First-principles data

[LAK] C3Ge7Si2 [#156]: average volume per atom = 17.2 A^3/atom
[EAM (force field)] Co12TaTi3 [#71], at a pressure of 4.5 GPa (remark: doubtful: it relaxed to a cell whose proportions differ from the given one's by over 8%): average volume per atom = 12.2 A^3/atom
[rVV10] C4H10N12O8 [C2/c], at 3 GPa: average volume per atom = 8.8 A^3/atom; vs expt.: C4H10N12O8 (C2/c) at ambient pressure: volume 10.27 Å³/atom (296 K, diffraction)
[PET-OMAD-S (machine-learned potential)] ordered Ba0.25Sr0.75O2 [#69], -3% strain applied along the [001] axis: average volume per atom = 15.3 A^3/atom
[TM] B12Zr [#225]: average volume per atom = 7.6 A^3/atom; vs expt.: volume 7.82 Å³/atom (293 K, diffraction)
[TM] MgZrPd2 [P4/mmm]: average volume per atom = 16.9 A^3/atom
[DFT (r2SCAN)] alpha-TeVO4 [P21/c], +1% biaxial strain in the (100) plane: average volume per atom = 12.9 A^3/atom; vs expt.: unstrained TeVO4 (P21/c): volume 13.41 Å³/atom (diffraction)
[hybrid DFT (HSE06)] C5Ti2WZr2 [#166]: average volume per atom = 11.1 A^3/atom
[PET-OMAD-S (machine-learned potential)] KAsNb2O6 [Amm2], at 6 GPa: average volume per atom = 12.6 A^3/atom
[MACE-MPA-0+D3(BJ) (machine-learned potential)] Lu3NbO7 [Pnma]: average volume per atom = 12.7 A^3/atom
[DFT (PBEsol)] Ag2CdSiSe4 [Pmn21]: average volume per atom = 24.9 A^3/atom
[DFT (r2SCAN)] PtSn4-type IrSn4: average volume per atom = 23.2 A^3/atom; vs expt.: IrSn4 (I41/acd): volume 22.66 Å³/atom (diffraction)
[rev-vdW-DF2] ReTe2 [#187]: average volume per atom = 27.1 A^3/atom
[PET-OMAD-S (machine-learned potential)] BaPt4Y [#216]: average volume per atom = 19.4 A^3/atom
[DFT (PBEsol)] Cl6NaZr2 [#162]: average volume per atom = 24.4 A^3/atom
[MACE-MPA-0 (machine-learned potential)] Ni2Pd3Rh4 [#71]: average volume per atom = 14.0 A^3/atom